We ran DFT-r2SCAN on SnGe₂O₆ in P321 and found that its atomic volume is 10 Å^3/atom.
We ran r²SCAN+U on Li₃Ti₂O₅ in Immm and found that its atomic volume is 9 Å^3/atom.
We ran DFT-r2SCAN on Ba₃Ni₂ in P-6m2 and found that its atomic volume is 39 Å^3/atom.
When Ba₄ZrSb₄ in P-1 is calculated with DFT-r2SCAN, the atomic volume is 43 Å^3/atom.
When SrAgAlSb₂ in P3m1 is calculated with DFT-HSE06, the atomic volume is 29 Å^3/atom.
When X2-Lu₂SiO₅ is calculated with DFT-r2SCAN, the atomic volume is 13 Å^3/atom. Experiment gives Lu2SiO5 (C2/c) a volume of 12.84 Å³/atom (293 K, diffraction).
When Mo₂CrB₆P₁₂ in P-62m is calculated with DFT-HSE06, the atomic volume is 13 Å^3/atom.
We ran DFT-r2SCAN on Hf₂SnGeO₈ in I-42m and found that its atomic volume is 11 Å^3/atom.
We ran r²SCAN+rVV10 on Zn₄Ge₃Se₁₀ in I-42d and found that its atomic volume is 24 Å^3/atom.
We ran r²SCAN+rVV10 on CuI in C2/m and found that its atomic volume is 28 Å^3/atom. When CuI (F-43m) is measured, the volume is 27.74 Å³/atom (diffraction).
We ran r²SCAN+rVV10 on MgCuSb in I-4c2 and found that its atomic volume is 19 Å^3/atom. Measurements on MgCuSb (F-43m) find a volume of 19.55 Å³/atom (diffraction).
We ran DFT-r2SCAN on MgPtH₂ in R-3m and found that its atomic volume is 11 Å^3/atom.
When MnFeTi2O6 in R3 is calculated with DFT-HSE06, the atomic volume is 11 Å^3/atom.
We ran r²SCAN+U on NiV₂O₅ in Cmcm and found that its atomic volume is 12 Å^3/atom.
When K₈LiTe in P4/nmm is calculated with DFT-r2SCAN, the atomic volume is 62 Å^3/atom.
We ran DFT-HSE06 on Cu₂ZnIn₂S₅ in Cm and found that its atomic volume is 21 Å^3/atom.
When V₂Ni₂Ga₂Ge₇ in Imm2 is calculated with DFT-HSE06, the atomic volume is 19 Å^3/atom.
When Cd₂Sn₂GeTe₃SeS in P3m1 is calculated with r²SCANh, the atomic volume is 30 Å^3/atom.
When C15b Laves phase CaMgNi₄ is calculated with DFT-r2SCAN, the atomic volume is 14 Å^3/atom.
We ran DFT-r2SCAN on CuAuInSb in P3m1 and found that its atomic volume is 21 Å^3/atom.
When Au4Be3 in P4/mmm is calculated with DFT-r2SCAN, the atomic volume is 13 Å^3/atom.
We ran r²SCAN+rVV10 on AuGaTe₂ in I-42d and found that its atomic volume is 30 Å^3/atom.
When AlMoF6 in P21/c is calculated with r²SCAN+U+rVV10, the atomic volume is 12 Å^3/atom.
When CaDyLuTa₂WN₆ in C222₁ is calculated with DFT-r2SCAN, the atomic volume is 12 Å^3/atom.
We ran r²SCAN+U on Ag₂CoIO₆ in R3 and found that its atomic volume is 12 Å^3/atom.
When La₂Ge₃Te₅Se₅ in Pmn2₁ is calculated with vdW-DF3-opt2, the atomic volume is 28 Å^3/atom.
When orthorhombic perovskite CaRuO₃ is calculated with DFT-r2SCAN, the atomic volume is 11 Å^3/atom. As measured, it has a volume of 11.29 Å³/atom (diffraction).
We ran r²SCAN+U on Na₃CaFe₂(PO₄)₃ in C2/c and found that its atomic volume is 12 Å^3/atom.
When half-Heusler TaIrGe is calculated with DFT-HSE06, the atomic volume is 18 Å^3/atom.
We ran DFT-r2SCAN on MgW₆O₁₂ in R3 and found that its atomic volume is 13 Å^3/atom.
We ran r²SCAN+U on iseite (Mn₂Mo₃O₈) and found that its atomic volume is 12 Å^3/atom. As measured, it has a volume of 11.48 Å³/atom (293 K, diffraction).
When FeSi in Pm-3m is calculated with DFT-r2SCAN, the atomic volume is 10 Å^3/atom.